Ta₂Cl [C2/m] by r²SCAN -> unit cell dimension a 4.980 angstrom, unit cell dimension b 3.365 angstrom, c 6.435 angstrom, ρ_calc 12.27 g/cm³, mean nearest-neighbor separation 2.608 angstrom, lattice angle β of the conventional cell 94.15 degrees
MgSiNSb [P3m1], uniaxial strain ε = -1% along [0001] by revPBE -> volume per atom 20.7 Å^3/atom
Re₃Mn₃In₂C₂ [P4̄m2], biaxially strained by -4.5% in the (001) plane by SCAN (remark: not the ground state) -> theoretical band-gap energy 0.00 eV
alpha-Sn [Fd-3m] by revTPSS -> bulk modulus K 42 GPa [experiment: bulk modulus 42.5 GPa (semiconducting form)]
CdZn₆O₇ [C2/m] by PBE -> unit cell dimension a 10.29 angstrom, unit cell dimension b 3.097 angstrom, c 9.413 angstrom, ρ_calc 6.859 g/cm³, mean nearest-neighbor separation 2.134 angstrom, lattice angle β of the conventional cell 95.69 degrees
MgHfSi [P63/mmc] by PBE -> lowest optical phonon frequency at Γ (imaginary shown as negative) 64.42 1/cm
SnCdTe₂ [R3̄m] by LDA -> volume per atom 28.4 Å^3/atom
ScGdCuO₄ [Cmcm] by PBEsol -> E_form -2.66 eV/atom
NbTiGe₂ [Pmmm], at the lattice parameters of HfTiGe₂ by AM05 -> density of states N(E) averaged over approximately E_F ± 0.4 eV 0.627 states/eV per atom
CdIn₄As₄S [R3m], at the lattice parameters of CdGa₄As₄S by r²SCAN -> mean nearest-neighbor separation 2.454 angstrom, In-site bond length averaged over the 4 nearest neighbours 2.474 angstrom
Au2FI [Amm2] by PBE+D3(BJ) -> ρ_calc 10.54 g/cm³, mean nearest-neighbor separation 2.489 angstrom, unit cell dimension a 3.644 angstrom, unit cell dimension b 5.970 angstrom, c 7.818 angstrom, F-site bond length averaged over the 2 nearest neighbours 2.308 angstrom
MgSiN2 [P3m1], at 12 GPa by PBEsol -> theoretical smallest valence-to-conduction band gap at the same k-point 1.910 eV [experiment: MgSiN2 (Pna21): smallest direct gap 6.35 eV (film, optical transmittance)]